Calculated properties

PET-OMat-S (machine-learned potential) predicts that the rubidium platinum carbide Rb2PtC2 (P-3m1, no. 164) has an average volume per atom of 27.1 A^3/atom. Experiment gives it a volume of 26.08 Å³/atom (diffraction).
r²SCAN gives the tantalum niobium silicide Ta3Nb3Si4 (Amm2, no. 38) ((001) in-plane biaxial strain of +0.8%) a DOS within ~0.2 eV of EF of 0.579 states/eV per atom, a total energy per atom referenced to zero strain of 2.378 meV atom⁻¹ and an average in-plane stress (tensile positive) of 3.065 GPa.
GGA-PBEsol gives the barium titanium tin oxide Ba2TiSnO6 (P4/mmm, no. 123) ((110) in-plane biaxial strain of +2%) a calculated Eg^dir of 2.711 eV.
WC predicts that the hafnium ruthenium nickel silicide HfRu2NiSi4 (Pm, no. 6) has a DOS within ~0.2 eV of EF of 0.328 states/eV per atom.
PBE+D4+U gives Cs2CuAlI6 (Fm-3m) (remark: doubtful) a DOS within ~0.2 eV of EF of 0.055 states/eV per atom.
GGA-PBEsol predicts that Ge2V2Te5 (P-3m1, no. 164) (P-3m1 configuration, 43% heteroatomic pairs) (remark: doubtful: it includes the strain energy of another functional's geometry) has a total energy minus that of the P-3m1 configuration in which 29% of pairs are unlike of -11.22 meV atom⁻¹.
PBE0 predicts that In4As3P (P-43m, no. 215) (+0.75% [001] uniaxial strain) has a calculated band gap of 0.00 eV.
LDA gives Ag2CuAl (P3m1) (remark: doubtful) a mean Fermi velocity ⟨vF⟩ of 9.261 10⁵ m/s.
LDA predicts that HFeO2 (Cmcm, no. 63) has a magnetization M of 0.25 μB/atom.
LDA predicts that CrPC (R-3m, no. 166) has a DOS within ~0.2 eV of EF of 0.692 states/eV per atom.
SevenNet-0 (machine-learned potential) predicts that the indium gallium antimonide InGaSb2 (P3m1, no. 156) ((0001) in-plane biaxial strain of +1%) has a lowest q = 0 optical phonon frequency ν_opt (minus sign if imaginary) of 41.78 1/cm.
GGA-PBE predicts that Sr2ZrTiO6 (P4/mmm) (remark: doubtful) has a harmonic mean of the directional hole effective masses of 1.397 mₑ.
GGA-PBE predicts that Ta2O5 (C2/m) (+1% biaxial strain in the (100) plane) has a me* of 0.74 mₑ.
GGA-PBEsol gives Sc2InAl3N6 (Cm) (-4.5% biaxial strain in the (001) plane, other dimensions held) a calculated band gap of 1.48 eV.
GGA-PBE gives the Mn-Fe-Pt compound MnFePt (Cm, no. 8) an average volume per atom of 13.3 A^3/atom.
GGA-PBE predicts that B2 YZn (under 4 GPa) has a DOS within ~0.2 eV of EF of 1.136 states/eV per atom, a mean Fermi velocity ⟨vF⟩ of 2.912 10⁵ m/s, an intraband plasma frequency ωp (isotropic average) of 4.162 eV and a ⟨ρλ⟩ (orientational average) of 9.995 10⁻¹⁶ Ω m².